Computed values

* tetragonal EuRhAl4Si2 in P4/mmm, No. 123: PBEsol a-axis lattice constant 4.143 Å, lattice constant c 8.200 Å; vs measured: a = 4.176, c = 8.289 Å (295 K, diffraction)
* monoclinic In2Al5As7 in Cm, No. 8: r2SCAN a-axis lattice constant 13.58 Å, b 4.096 Å, lattice constant c 12.30 Å
* tetragonal Mn2CuGe in P4/mmm, No. 123: r2SCAN a-axis lattice constant 3.779 Å, lattice constant c 3.692 Å
* orthorhombic PdCu5 in Cmmm, No. 65: r2SCAN a-axis lattice constant 3.678 Å, b 10.78 Å, lattice constant c 3.654 Å
* orthorhombic Pd5Cu2Sb in Fmmm, No. 69, Bi incorporated on the Sb sublattice (Bi_Sb), 1 in 4: r2SCAN a-axis lattice constant 9.270 Å, b 9.281 Å, lattice constant c 11.32 Å, average distance from the dopant site to its 10 nearest neighbors 2.797 Å, change in cell volume per atom 0.897 %
* trigonal GaAlP2 in P3m1, No. 156: r2SCAN a-axis lattice constant 3.855 Å, lattice constant c 25.39 Å
* trigonal CaCu2AsP in P3m1, No. 156: r2SCAN a-axis lattice constant 3.903 Å, lattice constant c 6.910 Å, D_calc 4.974 g/cm^3, average nearest-neighbour interatomic distance 2.438 Å, mean P–neighbor distance (4 nearest neighbors) 2.329 Å
* monoclinic Ca5S4Se in C2/m, No. 12: HSE06 a-axis lattice constant 13.49 Å, b 4.065 Å, lattice constant c 9.963 Å, D_calc 2.848 g/cm^3, average nearest-neighbour interatomic distance 2.848 Å, β (conventional cell) 119.5 °
* ε-indium(II) selenide, Ag incorporated on the Se sublattice (Ag_Se) (site 1 of 2), 1 in 16: r²SCAN+rVV10 a-axis lattice constant 4.015 Å, lattice constant c 16.48 Å, average distance from the dopant site to its 3 nearest neighbors 2.797 Å, change in cell volume per atom -2.336 %
* orthorhombic sodium hydrogen fluoride in Pnnm, No. 58: HSE06 a-axis lattice constant 4.728 Å, b 5.566 Å, lattice constant c 3.433 Å, D_calc 2.279 g/cm^3, average nearest-neighbour interatomic distance 1.432 Å, ⟨dNN⟩ for F 1.134 Å; vs measured: NaHF2 (R-3m): density 2.14 g/cm³
* trigonal InGaPSb in P3m1, No. 156, Si incorporated on the P sublattice (Si_P), 11.1% Si: PBEsol a-axis lattice constant 4.172 Å, lattice constant c 7.124 Å, average distance from the dopant site to its 4 nearest neighbors 2.489 Å, change in cell volume per atom -0.491 %
* cubic ruthenium oxide in Pa-3, No. 205, Cu incorporated on the Ru sublattice (Cu_Ru), 1 in 8: r2SCAN a-axis lattice constant 4.837 Å, average distance from the dopant site to its 6 nearest neighbors 2.065 Å, change in cell volume per atom -0.124 %
* tetragonal Sr2NiTaO6 in I4/m, No. 87: r2SCAN a-axis lattice constant 5.526 Å, lattice constant c 7.854 Å
* monoclinic La2CoPtO6 in P21/c, No. 14: r2SCAN a-axis lattice constant 5.557 Å, b 5.717 Å, lattice constant c 9.651 Å; vs measured: a = 5.571, b = 5.672, c = 7.888 Å (monoclinic double perovskite, 12 K, P21/n setting, neutron powder diffraction, on the paper's own axes)
* hexagonal Mg5ZnGa2 in P63/mmc, No. 194, Ca incorporated on the Mg sublattice (Ca_Mg) (4-fold site), 1 in 30: r2SCAN a-axis lattice constant 4.627 Å, lattice constant c 17.73 Å, average distance from the dopant site to its 4 nearest neighbors 2.989 Å, change in cell volume per atom 1.457 %
* Hf4RhCu in P4/mmm: r2SCAN a-axis lattice constant 3.211 Å, lattice constant c 10.84 Å
* monoclinic zirconium triselenide in P21/m, No. 11: r²SCAN+rVV10 a-axis lattice constant 5.436 Å, b 3.762 Å, lattice constant c 9.491 Å, β (conventional cell) 97.56 °; vs measured: a = 5.415, b = 3.753 Å (monoclinic quasi-1D ZrSe3, 300 K, powder XRD, on the paper's own axes)
* tetragonal U2Co2In in P4/mbm, No. 127: r2SCAN a-axis lattice constant 7.386 Å, lattice constant c 3.251 Å; vs measured: a = 7.361 Å (X-ray diffraction)
* trigonal Y2CuAl3 in P3m1, No. 156, Ag incorporated on the Cu sublattice (Ag_Cu), 1 in 4: r2SCAN a-axis lattice constant 4.471 Å, lattice constant c 7.236 Å, average distance from the dopant site to its 10 nearest neighbors 2.994 Å, change in cell volume per atom 1.213 %
* Ga5Al3As6Sb2 in Pm, Se substituting for Sb (next to 1 Al and 3 Ga), 1 in 4: r2SCAN a-axis lattice constant 8.201 Å, b 4.097 Å, lattice constant c 12.20 Å, average distance from the dopant site to its 4 nearest neighbors 2.576 Å, change in cell volume per atom -0.397 %
* monoclinic BaPtP2 in P2/m, No. 10, Ni incorporated on the Pt sublattice (Ni_Pt), 1 in 8: r2SCAN a-axis lattice constant 4.556 Å, b 3.900 Å, lattice constant c 5.278 Å, average distance from the dopant site to its 4 nearest neighbors 2.279 Å, change in cell volume per atom -1.234 %
* tetragonal TiTa2Mo3 in P4/mmm, No. 123: r2SCAN a-axis lattice constant 3.205 Å, lattice constant c 9.586 Å
* tetragonal CdHgSe2 in I-42d, No. 122, As incorporated on the Se sublattice (As_Se), 1 in 16: r2SCAN a-axis lattice constant 6.110 Å, lattice constant c 12.46 Å, average distance from the dopant site to its 4 nearest neighbors 2.580 Å, change in cell volume per atom -0.370 %
* ScIr2In in P4/mmm, Au substituting for Ir, 1 in 16: r2SCAN a-axis lattice constant 4.320 Å, lattice constant c 3.572 Å, average distance from the dopant site to its 12 nearest neighbors 2.919 Å, change in cell volume per atom 0.973 %
* 4H-Ge in P63/mmc, Li substituting for Ge (site 1 of 2), 1 in 32: r2SCAN a-axis lattice constant 3.989 Å, lattice constant c 13.25 Å
* CuAl3As2Se2 in P-4m2, Sb substituting for As, 1 in 8: r2SCAN a-axis lattice constant 4.001 Å, lattice constant c 11.30 Å, average distance from the dopant site to its 4 nearest neighbors 2.593 Å, change in cell volume per atom 1.711 %
* Ti3VC3 in Cmcm: r2SCAN a-axis lattice constant 8.280 Å, b 8.652 Å, lattice constant c 4.353 Å
* Mg3La in P63/mmc: r2SCAN a-axis lattice constant 6.957 Å, lattice constant c 5.245 Å, D_calc 3.200 g/cm^3, average nearest-neighbour interatomic distance 3.274 Å, smallest interatomic separation 3.243 Å
* B2 IrAl, Pb incorporated on the Al sublattice (Pb_Al), 3.12% Pb: r2SCAN a-axis lattice constant 3.007 Å, average distance from the dopant site to its 8 nearest neighbors 2.687 Å, change in cell volume per atom 1.399 %
* triclinic Ta2Mo2C3 in P-1, No. 2: r2SCAN a-axis lattice constant 3.096 Å, b 5.355 Å, lattice constant c 5.368 Å
* tetragonal Fe3Co2 in P4/mmm, No. 123: PBEsol a-axis lattice constant 2.805 Å, lattice constant c 14.00 Å, D_calc 8.609 g/cm^3, average nearest-neighbour interatomic distance 2.425 Å, smallest interatomic separation 2.420 Å
* monoclinic Zr2Ti6Si7Ge in Cm, No. 8: r2SCAN a-axis lattice constant 10.19 Å, b 7.373 Å, lattice constant c 8.347 Å